r2SCAN predicts that O2 Si1 [P6_222] has a computed band-gap energy of 6.14 eV. Measurements on O2 Si1 (phase not stated) find a band gap of 9.0 eV (300 K).
r2SCAN gives Ag3Cu3Sn2 [P-6m2] (+2.4% uniaxial strain along [1-100]) a computed band-gap energy of 0.00 eV.
PBE0 predicts that Mg3 Pb5 S7 Se1 [R3m] (+1.6% equibiaxial strain in (0001)) has a computed band-gap energy of 1.32 eV.
SCAN gives C2 Nb1 Si2 Ti3 [Pmmm] (pressurized to 16 GPa) a computed band-gap energy of 0.00 eV.
PBEsol predicts that Cr2 Se1 Te1 [Amm2] (-2.25% biaxial strain parallel to (100), zero out-of-plane strain) has a computed band-gap energy of 0.00 eV.
HSE06 gives cubic SrF2 a computed band-gap energy of 9.07 eV.
r²SCAN+D4 gives Ga3 In1 Se4 [P3m1] a computed band-gap energy of 0.99 eV.
HSE06@PBE gives wurtzite InP [P63mc] a computed band-gap energy of 1.14 eV. In experiments on InP (P63mc), the band gap is 1.42 eV (nanostructure, 300 K, photoluminescence).
PBE predicts that C3 Tl4 [R-3m] has a computed band-gap energy of 0.00 eV.
PBE+D3(BJ) gives La2 O3 [R-3c] a computed band-gap energy of 3.83 eV. As measured, La2 O3 (P-3m1) has a band gap of 5.5 eV.
HSE06@PBE gives C1 O2 [C2] a computed band-gap energy of 10.05 eV.
r²SCAN+rVV10 predicts that Hf1 Pt1 Se4 [P2/m] (+2% equibiaxial strain in (100)) (remark: doubtful: the k-points may have missed a band edge, or a crossing of bands) has a computed band-gap energy of 0.16 eV.
r2SCAN predicts that Bi [Im-3m] has a computed band-gap energy of 0.00 eV. Measurements on Bi (phase not stated) find a band gap of 0.8 eV (monolayer, planar honeycomb bonded to SiC(0001), topologically nontrivial gap).
AM05 predicts that WMoSe4 [Pmmn] (-4.5% uniaxial strain along [001], other dimensions held) has a computed band-gap energy of 0.79 eV. As measured, Mo0.5W0.5Se2 (monolayer, P63/mmc) has an optical gap of 1.57 eV (monolayer, 300 K, photoluminescence).
HSE06@PBE predicts that Cl1 I1 Tl2 [Amm2] has a computed band-gap energy of 2.04 eV.
PBEsol predicts that Ge1 O8 Si3 [Cmmm] has a computed band-gap energy of 3.87 eV.